Simulation summary

crystal; symmetry; case; method; remark; result; experiment
CrCl2I; Cmcm; -; rVV10; not the ground state; formation energy -1.1 eV per atom; CrCl2I (phase not stated): formation enthalpy -100 kcal/mol, or -1.08 eV/atom (298 K)
UN2; Fm-3m; -; HSE06; -; formation energy -1.5 eV per atom; -
tetragonal double perovskite TaYBa2O6; -; -; PBEsol; -; "calculated max. energy gap near E_F 3.595 eV; calculated gap between the highest occupied and lowest unoccupied levels 3.595 eV"; TaYBa2O6 (Fm-3m): band gap 4.6 eV (powder, diffuse reflectance)
Al2In2AsSb3 (11-20); P3m1; film thickness 11.0 Å; PBEsol; -; surface formation energy 0.5 J m-2; -
Sc4Zr5; I4/mmm; (100) surface, 9.5 Å film; r2SCAN+D3(BJ)+SOC; -; work function 3.2 eV; -
Hg3Zn5Mg2S6Se4; C2; -; PBEsol; -; calculated band gap E_g 1.0 eV; -
ordered Ge0.5Si0.5O2; Cmmm; point defect As(O) (next to 2 Ge and 1 Si), 1-in-32 replacement; PBEsol; -; "total spin moment per cell 1 μB; largest local magnetic moment (spin contribution) 0.345 μB"; -
K5H3F2 (110); C2/m; film thickness 14.6 Å; r2SCAN; -; calculated band gap E_g 3.1 eV; -
BaAs3 (001); P21/c; film thickness 8.5 Å; r2SCAN; -; "mean nearest-neighbor separation 2.653 Å; vertical distance between the film's topmost and bottommost nuclei 7.689 Å; minimum nearest-neighbour distance 2.407 Å"; -
Pt5NiGeSi2; Cm; neutral Pt vacancy (11-fold site), 27-atom cell, from the pure elements; optB86b-vdW; doubtful: it includes the strain energy of another functional's geometry; E_form 0.6 eV; -
Mo3W6Nb2 (110); C2/m; film thickness 4.4 Å; PBEsol; -; surface formation energy 3.3 J m-2; -
BiSnAu3Sb; Cmcm; -; HISS; doubtful: the cell and its end members may not have kept one structure; Au3SnSb2–Au3SnBi2 mixing energy (I4/mmm endmembers as reference) 3.958 meV atom⁻¹; -